When SP$_{2}$O$_{6}$F$_{2}$ (space group P-3, trigonal) is calculated with DD-r2SCANH, the calculated E$_{gap}$ is 6.05 eV. We ran PET-OMat-S (machine-learned potential) on Ru$_{2}$IrNi$_{2}$Al$_{5}$ (space group P4mm, tetragonal) (+1.5% uniaxial strain along [100]) and found that its elastic strain energy is 1.746 meV atom⁻¹ and its σ$_{uniaxial}$ (tensile > 0) is 2.859 GPa. When TiGeN$_{2}$O (space group Cc, monoclinic) is calculated with DFT-PBEsol, the incompressibility is 83 GPa. We ran DFT-PBEsol on TiNbWAl (space group I4/mmm, tetragonal) and found that its longitudinal acoustic velocity (polycrystalline average) is 5.450 km s⁻¹, its polycrystalline transverse sound velocity is 2.830 km s⁻¹ and its θ$_{D}$ from the mean sound velocity is 372.9 K. When Cd$_{5}$SSe$_{3}$Te (space group R3m, rhombohedral) (-1.2% uniaxial strain along [11-20]) is calculated with DFT (LDA), the V/N is 27.2 A^3/atom. We ran hybrid DFT (HSE06) on La$_{2}$Co$_{4}$SbAs$_{3}$ (space group Amm2, orthorhombic) (remark: doubtful: the cell isn't fully relaxed) and found that its calculated E$_{gap}$ is 0.00 eV. We ran MN15 on InGaPAs (space group Pmm2, orthorhombic) and found that its calculated E$_{gap}$ is 2.37 eV. We ran rev-vdW-DF2 on CoB (space group Pnma, orthorhombic) (+1.6% biaxial strain in the (001) plane, other dimensions held) and found that its electronic DOS in a window of about ±0.2 eV centered on the Fermi energy is 0.252 states/eV per atom, its elastic strain energy is 8.002 meV atom⁻¹ and its mean in-plane normal stress in the tension-positive convention is 10.18 GPa. We ran DFT (LDA) on TaNb$_{5}$N$_{6}$ (space group P-6, hexagonal) and found that its electronic DOS in a window of about ±0.4 eV centered on the Fermi energy is 0.166 states/eV per atom and its mixing energy relative to TaN and NbN in the P-62m structure is -5.630 meV atom⁻¹. When Ga$_{2}$Al$_{3}$P$_{3}$As$_{2}$ (space group R3m, rhombohedral) (-1% biaxial strain in the (0001) plane) is calculated with r2SCAN+rVV10, the elastic strain energy is 2.607 meV atom⁻¹ and the mean in-plane normal stress in the tension-positive convention is -1.997 GPa. When Na$_{2}$CaSnSTe$_{3}$ (space group Cm, monoclinic) (+1% biaxial strain in the (100) plane) is calculated with DFT (r2SCAN), the V/N is 37.7 A^3/atom. When MgGa$_{2}$HfO$_{6}$ (space group R3, rhombohedral) is calculated with DFT-PBEsol (remark: doubtful), the direction-averaged hole mass m$_{h}$ (harmonic mean) is 2.322 m0. When AuAs$_{3}$O$_{8}$ (space group C2/m, monoclinic) is calculated with vdW-DF3-opt1, the calculated minimum direct energy gap is 0.588 eV. We ran hybrid DFT (HSE06) on Hf4CN (space group Cmmm) and found that its calculated E$_{gap}$ is 0.00 eV. When CsLiCd$_{3}$O$_{4}$ (space group Cm, monoclinic) is calculated with DFT-PBEsol (remark: doubtful), the static dielectric constant is 14.2. We ran DFT (r2SCAN) on ordered V$_{5}$In$_{0.5}$Ga$_{0.5}$ (space group C2/m, monoclinic) and found that its shortest Ga–neighbor distance in the first coordination shell is 2.679 Å and its maximum first-shell bond length around gallium is 3.097 Å. When Hf2SbS (space group R3m) is calculated with MACE-MPA-0 (machine-learned potential), the incompressibility is 112 GPa. When Pb$_{3}$Hg$_{2}$Se$_{5}$ (space group R3m, rhombohedral) is calculated with DFT-PBEsol (remark: doubtful), the ε$_{∞}$ (isotropic average) is 10.48 and the directionally averaged long-wavelength refractive index is 3.237. When ordered Mg$_{0.2}$Cd$_{0.8}$S (space group R3m, rhombohedral) is calculated with vdW-DF2, the CBM effective mass is 0.12 m0. When BaNbAuAs2 (space group I-4m2) is calculated with DFT-PBEsol, the elastic stiffness c33 is 80.78 GPa, the elastic stiffness c44 is 19.32 GPa, the Drude ħω_p (rms average over x, y and z) is 2.328 eV, the ω$_{p}$ (basal plane) is 2.435 eV, the Drude plasma frequency for light polarized along c is 2.096 eV and the mean ρ$_{0}$ × λ over crystal directions is 23.44 10⁻¹⁶ Ω m². Measurements on BiSCl (Pnma) find a volume of 25.79 Å³/atom (diffraction). When BiSCl (space group P3m1, trigonal) is calculated with DFT (LDA), the V/N is 26.3 A^3/atom. We ran r2SCAN+D3(BJ) on 3R-MoSSe (+1.5% biaxial strain in the (0001) plane) and found that its length of lattice vector a is 3.286 Å, its c-axis length is 18.75 Å, its crystal density is 5.881 g/cm³, its average distance from each atom to its closest neighbor is 2.457 Å, its shortest Se–neighbor distance in the first coordination shell is 2.531 Å and its maximum first-shell bond length around selenium is 2.531 Å. We ran DFT (r2SCAN) on Y$_{4}$RuCo (space group I422, tetragonal) (remark: without LO-TO splitting) and found that its ω$_{max}$(Γ) is 182 cm-1. When InO (space group I4/mmm, tetragonal) is calculated with DFT (LDA), the V/N is 17.6 A^3/atom.